Simulation summary

With MS2, we obtain for a two-dimensional structure of SSeV (lattice parameters set to MoSSe values) an ionization potential of 6.01 eV.

With DFT-LDA, we obtain for ScTaO4 (space group P21) (on the lattice of YTaO4) a mean electron effective mass of 2.23 electron masses.

Calculations on trigonal Mg₃SeTe₂ (space group P3m1, #156) with DFT-LDA yield a lowest optical phonon at the zone centre (negative if imaginary) of 32.12 cm⁻¹ and a mean electronic relative permittivity of 5.421.

Calculations on cubic barium metatitanate (space group Pm3̄m, #221) with GW (G0W0 from PBE) yield a calculated band gap of 3.03 eV. As measured, BaTiO3 (Pm-3m) has a band gap of 3.41 eV (thermal gap from high-temperature equilibrium conductivity (above 600 C), conductivity minimum vs PO2).

With GGA-PBE, we obtain for B5NP2As2 (space group R3m) a density of 4.029 g/cm³, a mean distance to the nearest neighbour of 1.882 Å, a lattice constant a of 3.203 Å, a lattice constant c of 38.94 Å and a mean distance from the B site to its first shell of neighbours of 1.949 Å.

With GGA-PBE, we obtain for TiWNi2Si4 (space group P2/m) (at 2 GPa) a volume of 13.3 Å³ per atom.

With r²SCAN+SOC, we obtain for L12 Pd₃Ti (space group Pm3̄m, #221) a Poisson's ratio (Hill average) of 0.298, a longitudinal speed of sound in a polycrystal of 5.581 km/s, a transverse speed of sound in a polycrystal of 2.995 km/s and an elastic Debye temperature of 406.0 K.

Calculations on rhombohedral Al₂LaLuO₆ (space group R32, #155) with GGA-PBEsol yield a mean electron effective mass of 1.62 electron masses.

With GGA-PBE, we obtain for SnGe (space group F-43m) a density of 5.290 g/cm³, a mean distance to the nearest neighbour of 2.692 Å, a lattice constant a of 6.216 Å and a mean distance from the Sn site to its 4 nearest neighbours of 2.692 Å.

Calculations on cubic Mn₂PdPt (space group F4̄3m, #216) with rSCAN (remark: not the ground state) yield a density of states within about 0.2 eV of the Fermi level of 0.682 states/eV per atom, a mean Fermi velocity of 4.475 10⁵ m/s, a spin polarisation near the Fermi level of -56.74 % and a largest spin moment on one atom of 4.043 μB. Experiment gives Mn2PdPt (alloy, P4/mmm) an ordered moment of 4.09 μB (for Mn, 296 K, neutron powder diffraction).

Calculations on L12 Pd3Fe (space group Pm-3m) with r²SCAN yield a density of states within about 0.2 eV of the Fermi level of 0.607 states/eV per atom, a mean Fermi velocity of 3.644 10⁵ m/s, a spin polarisation near the Fermi level of -51.32 % and a largest spin moment on one atom of 3.515 μB. When it is measured, the ordered moment is 3 μB (for Fe, atomically ordered, neutron diffraction).

Calculations on NiCoSi2 (space group P4/mmm) (on the lattice of RuCoSi2) with r²SCAN yield a calculated band gap of 0.00 eV.